| Crystal | Symmetry | System | experimental value | Functional | Result |
|---|---|---|---|---|---|
| H4Hg2N2BrCl | Pmm2, orthorhombic | +2.4% biaxial strain parallel to (001), zero out-of-plane strain | - | DD-r2SCANH | theoretical lowest direct band-gap energy E_dir 4.520 eV |
| L12 FePd3 | Pm-3m, cubic | - | a = 3.854 Å (ordered AuCu3 type, 296 K, X-ray powder diffraction) | r2SCAN meta-GGA | length of lattice vector a 3.864 Å; density 10.80 g/cm^3; ⟨dNN⟩ 2.732 Å |